Computed values

VWO5 [Pm] by HSE03 -> maximum spin magnetic moment on a single atom 0.934 μB
SmScIr4 [F-43m, cubic] by PBEsol -> maximum spin magnetic moment on a single atom 5.267 μB
WO3 [P-421m, tetragonal], N substituting for O (N(O)) (next to 1 W), with 8.33% nitrogen by r2SCAN (remark: doubtful) -> maximum spin magnetic moment on a single atom 0.594 μB
thiospinel FeSc2S4 by MS2 -> maximum spin magnetic moment on a single atom 3.411 μB
Rb2GeSe3 [C2/m, monoclinic], I substituting for Se (I(Se)) (site 1 of 3), with 5.56% iodine by optB88-vdW -> maximum spin magnetic moment on a single atom 0.214 μB
BaFe2P2O8 [P-1] by r2SCAN -> maximum spin magnetic moment on a single atom 3.656 μB [measured: BaFe2P2O8 (R-3): ordered moment 5 μB (for Fe, powder neutron diffraction)]
NaAlSi2O6 jadeite, neutral vacant Si site (Va(Si)), cell size N_atoms = 40 by PBEsol (remark: doubtful) -> maximum spin magnetic moment on a single atom 0.703 μB
NiAs-type CrTe, (11-20) surface plane, slab thickness = 4.0 Å by HSE06 -> maximum spin magnetic moment on a single atom 3.986 μB
olivine-type LiFeAsO4 by PBE+U (remark: not the ground state) -> maximum spin magnetic moment on a single atom 3.740 μB
ordered Ga0.5Al0.5N [P3m1, trigonal], neutral vacant Ga site (Va(Ga)), cell size N_atoms = 36 by r2SCAN -> maximum spin magnetic moment on a single atom 0.255 μB
VSnS2Se2 [Pm], sheet, 1 layer by PBE+D3(BJ) (remark: doubtful) -> maximum spin magnetic moment on a single atom 0.936 μB
MnO [R-3m, rhombohedral] by PBE+U -> maximum spin magnetic moment on a single atom 4.510 μB [measured: ordered moment 4.7 μB (NaCl type, rhombohedrally distorted, for Mn)]
Ti5SiN8 [I-4, tetragonal], neutral native N interstitial (N(i)), cell size N_atoms = 28 by PBE -> maximum spin magnetic moment on a single atom 0.201 μB
VCr2O6 [P42/mnm], (001) surface, 8.6 Å film by RPBE -> maximum spin magnetic moment on a single atom 2.276 μB
CdCl2-type CoCl2 [R-3m], sheet, 3 layers by HSE06 -> maximum spin magnetic moment on a single atom 2.671 μB
AgP2VSe6 [C2], sheet, 2 layers by PBE -> maximum spin magnetic moment on a single atom 2.065 μB
NaLiMn2S4 [Pmm2, orthorhombic] by WC (remark: not the ground state) -> maximum spin magnetic moment on a single atom 3.758 μB
tetragonal KHF2, O substituting for F (O(F)), site fraction 1/16 by r2SCAN (remark: doubtful) -> maximum spin magnetic moment on a single atom 0.372 μB
sinoite (Si2N2O), neutral interstitial H atom (H(i)), cell size N_atoms = 40 by PBEsol (remark: doubtful) -> maximum spin magnetic moment on a single atom 0.697 μB
open-framework Si (Si24), neutral monovacancy (Va(Si)) (site 2 of 3), cell size N_atoms = 36 by r2SCAN -> maximum spin magnetic moment on a single atom 0.207 μB
β-Mn2V2O7 [C2/m, monoclinic] by PBEsol0 (remark: not the ground state) -> maximum spin magnetic moment on a single atom 4.060 μB [measured: Mn2V2O7 (alpha, triclinic, P-1): ordered moment 5.19 μB (single crystal, for Mn, 4 K, single-crystal neutron diffraction refinement)]
2H-BaMnO3 [P63/mmc, hexagonal] by HSE06 (remark: not the ground state) -> maximum spin magnetic moment on a single atom 2.926 μB [measured: ordered moment 1.31 μB (for Mn, 1.7 K, neutron powder diffraction)]
CrPS4 [C2/m] by LDA -> maximum spin magnetic moment on a single atom 2.894 μB [measured: ordered moment 2.8 μB (for Cr, give or take 0.1, at 3 K, by neutron diffraction, on a powder)]
Na4IrO4 [I4/m, tetragonal] by PBE -> maximum spin magnetic moment on a single atom 1.628 μB
Fe5Co2MnPtNi [Pm, monoclinic] by PBEsol -> maximum spin magnetic moment on a single atom 2.713 μB
cubic K2CrF6 [Fm-3m] by revPBE -> maximum spin magnetic moment on a single atom 1.678 μB
Ruddlesden–Popper Sr3Ti2O7, Fe substituting for Ti (Fe(Ti)), site fraction 1/4 by PBEsol (remark: doubtful) -> maximum spin magnetic moment on a single atom 1.654 μB
ordered Ga0.5Al1.5O3 [R3, rhombohedral], Sn substituting for Al (Sn(Al)) (site 2 of 3), with 8.33% tin by PBEsol -> maximum spin magnetic moment on a single atom 0.312 μB
PaBr4 [I41/amd, tetragonal], (1 0 1) surface plane, slab thickness = 11.8 Å by PBEsol -> maximum spin magnetic moment on a single atom 0.880 μB
MnS [R-3m] by PBE -> maximum spin magnetic moment on a single atom 4.424 μB [measured: MnS (α, Fm-3m): ordered moment 5 μB (for Mn, low temperature, neutron diffraction)]
α-Si3N4, neutral vacant Si site (Va(Si)) (site 2 of 2), cell size N_atoms = 28 by PBE (remark: doubtful) -> maximum spin magnetic moment on a single atom 0.612 μB
KO [P-62m], N substituting for O (site 1 of 2), 1 in 18 by PBE (remark: doubtful) -> maximum spin magnetic moment on a single atom 0.238 μB